Simulation summary

formula, space group, system, theory, remark, result, expt.
TaHfWC3, I4mm, -, DFT-PBE, -, average volume per atom 11 Å^3/atom, -
GaB5N4P2, Amm2, at 3 GPa, GFN1-xTB (tight binding), -, average volume per atom 11 Å^3/atom, -
BaAl2NbO6, R32, -, MACE-MPA-0 (machine-learned potential), -, average volume per atom 11 Å^3/atom, -
VAsCl, P3m1, +3% biaxial strain in the (0001) plane, PBE+D3(BJ), -, a 3.276 Å; c-axis lattice parameter 17.48 Å; calculated density 4.945 g/cm3; mean nearest-neighbour distance 2.440 Å; shortest V–neighbor distance in the first coordination shell 2.410 Å; longest V–neighbour distance in the first coordination sphere 2.511 Å, -
GeSb2Se4, -, nanosheet, HSEsol, doubtful, conduction band minimum below the vacuum level 4.9 eV, -
AuAlSe2, Pmn21, +2.4% uniaxial strain along [100], PBE+D3(BJ), "doubtful: the k-points may have missed a band edge, or a crossing of bands", theoretical band gap E_g 0.5 eV, -
B3NAsSb, P3m1, -, DFT-PBEsol, -, average volume per atom 13 Å^3/atom, -
ordered GaTe0.5Se0.5, R3m, +2% biaxial strain in the (0001) plane, SevenNet-0+D3(BJ) (machine-learned potential), -, E_strained − E_unstrained 4.846 meV atom⁻¹; ⟨σ_∥⟩ (tension positive) 1.405 GPa, -
W3Ag, P2/m, -2% uniaxial strain along [010], DFT-PBE, -, a 2.709 Å; b 4.461 Å; c-axis lattice parameter 5.577 Å; calculated density 16.66 g/cm3; mean nearest-neighbour distance 2.709 Å; shortest Ag–neighbor distance in the first coordination shell 2.709 Å, -
ScAlN2, R-3m, -, DFT-PBEsol, -, theoretical direct band gap 2.482 eV, -
ScSbSTe2, Cm, -, PET-OMAD-S (machine-learned potential), -, average volume per atom 28 Å^3/atom, -
ordered Si0.5Ge0.5, R-3m, -1.5% biaxial strain in the (11-20) plane, DFT-PBE, -, theoretical direct band gap 0.718 eV, -
ordered Cd0.5Hg0.5Te, P3m1, -, DFT-PBEsol, without LO-TO splitting, top zone-centre optical mode 142 cm^-1, -
Ag8S, Immm, started as Imm2, DFT-r2SCAN, -, calculated density 8.531 g/cm3; mean nearest-neighbour distance 2.554 Å; a 6.009 Å; b 7.360 Å; c-axis lattice parameter 7.879 Å; minimum distance from Ag to any other atom 2.384 Å, -
Ru, -, -, DFT-PBEsol, -, D(E) averaged from about 0.2 eV below to about 0.2 eV above E_F 0.765 states/eV per atom; average Fermi velocity 7.001 10⁵ m/s; isotropic shear modulus μ (Hill approximation) 214.6 GPa; modulus of elasticity (Hill average) 534.7 GPa; elastic constant C11 628.5 GPa; elastic constant C12 209.9 GPa, "shear modulus = 173 GPa (hcp, 298 K, annealed), Young's modulus = 475.8 GPa (single crystal, Hill average of measured single-crystal constants), C11 = 563 GPa (hexagonal, single crystal, 298 K), C12 = 187.4 GPa (hexagonal, single crystal, 293 K, ultrasonic)"
NbMnCoAl, F-43m, -1% biaxial strain in the (001) plane, PW91, without LO-TO splitting, top zone-centre optical mode 332 cm^-1, -